Computed values

We ran PET-MAD-S 1.6 (machine-learned potential) on VTiSiN (space group R3m) (at 1.5 GPa) and found that its average volume per atom is 12 Å^3/atom.
We ran rigid-ion Morse (force field) on monoclinic ZrO2 (space group P21/c) (at 12 GPa) and found that its average volume per atom is 11 Å^3/atom. In experiments on ZrO2 (P21/c) at ambient pressure, the volume is 11.70 Å³/atom (diffraction).
When inverse perovskite Ca3PbO is calculated with LDA, the average volume per atom is 21 Å^3/atom. As measured, Ca3PbO (Pm-3m) has a volume of 22.77 Å³/atom (diffraction).
We ran GFN1-xTB (tight binding) on Si3C (space group P3m1) (at 1.5 GPa) and found that its average volume per atom is 16 Å^3/atom.
When ZnTe (space group F-43m) (+1.5% biaxial strain in the (001) plane) is calculated with GGA-PBEsol, the average volume per atom is 28 Å^3/atom. Experimentally, unstrained ZnTe (F-43m) has a volume of 28.22 Å³/atom (diffraction).
When Tm2Mn3Zn3Sn3 (space group Amm2) is calculated with GGA-PBE, the average volume per atom is 20 Å^3/atom.
We ran PET-MAD-S 1.6 (machine-learned potential) on TaNbO5 (space group Pmn2_1) (+1% uniaxial strain along [001]) and found that its average volume per atom is 14 Å^3/atom.
We ran GGA-PBE on Fe3CuZn4 (space group Im-3m) (remark: not the ground state) and found that its average volume per atom is 13 Å^3/atom.